First-principles data

According to r²SCAN50+SOC, monoclinic CdInGaSe2Te2 (C2) has a computed band gap of 3.76 eV.

According to hybrid DFT (HSE06), orthorhombic NbAsS (Immm) (+3% uniaxial strain along [001]) has a computed band gap of 0.00 eV.

At the OFR2 level, cubic LiNi4Sb (F-43m) shows a computed band gap of 0.00 eV.

At the DFT (r2SCAN) level, rhombohedral InGa4P2Sb3 (R3m) (at 4 GPa) shows a computed band gap of 0.00 eV.

According to GW (G₀W₀@r²SCAN), LiCa2PSe (P4/mmm) (-3% biaxial strain in the (001) plane) has a computed band gap of 2.61 eV.

According to HISS, orthorhombic Ba2Ag3Ga (Pmm2) has a computed band gap of 0.00 eV.

At the DFT (r2SCAN) level, tetragonal Ga4SnAs2Se (I-42m) shows a computed band gap of 0.52 eV.

According to optB88-vdW, tetragonal LaPtGe2Si (I4mm) has a computed band gap of 0.00 eV.

According to DFT (PBEsol), trigonal ScGa3Al4N8 (P3m1) has a computed band gap of 2.72 eV.

In the lab, P (orthorhombic layered black phosphorus, Cmce) shows a band gap of 0.3 eV (electrical measurements). According to r²SCAN+D4, monoclinic P (P2/m) has a computed band gap of 0.17 eV.

At the rVV10 level, trigonal WTi2S5Te (P3m1) shows a computed band gap of 0.00 eV.

At the DFT (r2SCAN) level, tetragonal BaLaN (P4/nmm) shows a computed band gap of 0.00 eV.